crystal  symmetry  case  measured  theory  result
trigonal SiSn  #164  -  -  DFT-PBE  lattice parameter a 4.256 Å; lattice parameter c 21.31 Å; mass per unit volume 4.374 g/cm³; mean nearest-neighbour distance 2.573 Å; closest interatomic contact involving tin 2.615 Å
monoclinic Ta3WSi2  #5  -  -  DFT-PBE  lattice parameter a 7.956 Å; unit-cell parameter b 6.128 Å; lattice parameter c 7.947 Å; mass per unit volume 13.66 g/cm³; mean nearest-neighbour distance 2.578 Å; angle β between the conventional lattice vectors a and c 100.9 deg
tetragonal Ba2ScTaO6  #123  ε_biax = +1.5% in the (110) plane  -  DFT-PBE  lattice parameter a 4.152 Å; lattice parameter c 8.549 Å; mass per unit volume 6.722 g/cm³; mean nearest-neighbour distance 2.202 Å; minimum distance from O to its nearest neighbors 1.975 Å; maximum distance from O to its first-shell neighbors 2.076 Å
Ni  Fm-3m  spins ferromagnetic  Ni (Fm-3m): density = 8.902 g/cm³ (99.95% pure); Ni (face-centered cubic, Fm-3m): a = 3.524 Å (300 K)  DFT-PBEsol  lattice parameter a 3.463 Å; mass per unit volume 9.387 g/cm³; mean nearest-neighbour distance 2.449 Å
rhombohedral InGaN2  #160  -  -  DFT-PBE  lattice parameter a 3.394 Å; lattice parameter c 16.73 Å; mass per unit volume 6.343 g/cm³; mean nearest-neighbour distance 2.017 Å
monoclinic GeSi2N4  #11  ε_biax = -3.6% in the (001) plane  -  DFT-PBEsol  lattice parameter a 7.486 Å; unit-cell parameter b 2.869 Å; lattice parameter c 7.911 Å; mass per unit volume 4.100 g/cm³; mean nearest-neighbour distance 1.733 Å; minimum distance from Si to its nearest neighbors 1.716 Å
tetragonal Zr4FeP  #124  -  -  DFT-PBE  lattice parameter a 6.371 Å; lattice parameter c 5.539 Å
MgCuClBr3  -  sheet  -  DFT-PBEsol  lattice parameter a 3.575 Å; unit-cell parameter b 6.614 Å; mean nearest-neighbour distance 2.471 Å; vertical distance between the top and bottom atoms 3.022 Å
orthorhombic CsTlBrF2  #44  -  -  DFT-PBE  lattice parameter a 7.944 Å; unit-cell parameter b 9.753 Å; lattice parameter c 7.595 Å; mass per unit volume 5.138 g/cm³; mean nearest-neighbour distance 2.560 Å
B2 CoFe  -  -  a = 2.86 Å (wairauite), density = 8.2 g/cm³ (wairauite)  DFT-PBEsol  lattice parameter a 2.799 Å; mass per unit volume 8.691 g/cm³; mean nearest-neighbour distance 2.424 Å; minimum distance from Fe to its nearest neighbors 2.424 Å; maximum distance from Fe to its first-shell neighbors 2.424 Å
trigonal NbW2Mo3C6  #156  ε_[11-20] = +3%, uniaxial  -  DFT-r2SCAN  lattice parameter a 2.933 Å; lattice parameter c 16.98 Å; mass per unit volume 10.56 g/cm³; mean nearest-neighbour distance 2.189 Å; minimum distance from Mo to its nearest neighbors 2.161 Å; maximum distance from Mo to its first-shell neighbors 2.240 Å
hexagonal VReS2Te2  #187  ε_biax = +0.75% in the (0001) plane  -  PBE+D3(BJ)  lattice parameter a 3.281 Å; lattice parameter c 12.19 Å; mass per unit volume 8.129 g/cm³; mean nearest-neighbour distance 2.539 Å; minimum distance from Te to its nearest neighbors 2.705 Å; maximum distance from Te to its first-shell neighbors 2.705 Å
monoclinic CsBaSb4  #6  ε_biax = +0.5% in the (100) plane  -  DFT-PBE  lattice parameter a 5.462 Å; unit-cell parameter b 4.338 Å; lattice parameter c 10.65 Å; mass per unit volume 5.065 g/cm³; mean nearest-neighbour distance 3.178 Å; minimum distance from Ba to its nearest neighbors 3.507 Å
PtCuAsS2  Cmc21  -  a = 3.756, b = 15.876, c = 5.852 Å (diffraction, on the paper's own axes); PtCuAsS2 (daomanite, Ama2): density = 7.57 g/cm³  DFT-r2SCAN  lattice parameter a 3.768 Å; unit-cell parameter b 15.82 Å; lattice parameter c 5.871 Å; mass per unit volume 7.547 g/cm³; mean nearest-neighbour distance 2.290 Å; minimum distance from As to its nearest neighbors 2.277 Å
vacancy-ordered double perovskite Cs2PbCl6  Fm-3m  -  a = 10.44 Å (K2PtCl6 type (J1_1))  DFT-PBE  lattice parameter a 10.82 Å; mass per unit volume 3.600 g/cm³; mean nearest-neighbour distance 2.852 Å; minimum distance from Cl to its nearest neighbors 2.573 Å; maximum distance from Cl to its first-shell neighbors 2.573 Å
tetragonal TlSbO2  #99  ε_biax = -0.75% in the (001) plane  -  PBE+D3(BJ)  lattice parameter a 3.772 Å; lattice parameter c 5.209 Å; mass per unit volume 8.024 g/cm³; mean nearest-neighbour distance 2.207 Å; minimum distance from Tl to its nearest neighbors 2.530 Å; maximum distance from Tl to its first-shell neighbors 2.530 Å